CrRh2Ge (I4/mmm) was studied in HSE06, where its calculated bandgap equals 0.00 eV.
Within evGW0@r2SCAN, ZrTiO4 (P-42_1m) is found to have a calculated bandgap of 4.33 eV. As measured, ZrTiO4 (alloy, Pbcn) has a band gap of 3.65 eV (diffuse reflectance at room temperature).